Computed values

B1 zirconium(III) nitride (-0.75% uniaxial deformation along [001]) was studied in optB88-vdW, where its volume equals 12.2 Å³ per atom. Experimentally, unstrained ZrN (Fm-3m) has a volume of 11.99 Å³/atom (diffraction).

AlB2-type hafnium diboride in #191 was studied in PBE, where its volume equals 10.0 Å³ per atom. In the lab, HfB2 (P6/mmm) shows a volume of 9.90 Å³/atom (diffraction).

TaVC2 in P4/mmm was studied in PET-OMAD-S (machine-learned potential), where its volume equals 10.0 Å³ per atom.

Within PBEsol, TlAuNP in R3m (at 3 GPa) is found to have a volume of 18.6 Å³ per atom.

W6AlSiC4 in P-6m2 (+2% uniaxial strain along [1-100]) was studied in MACE-MPA-0 (machine-learned potential), where its volume equals 12.1 Å³ per atom.

Within PBE+D3, 2H-carborundum is found to have a volume of 10.4 Å³ per atom. In experiments on it, the volume is 10.34 Å³/atom (diffraction).

Within PET-OMat-S (machine-learned potential), Li2TlIn in #216 is found to have a volume of 22.1 Å³ per atom.

Within PBEsol, α-zirconium in #194 is found to have a volume of 22.5 Å³ per atom. Measurements on it find a volume of 23.28 Å³/atom (diffraction).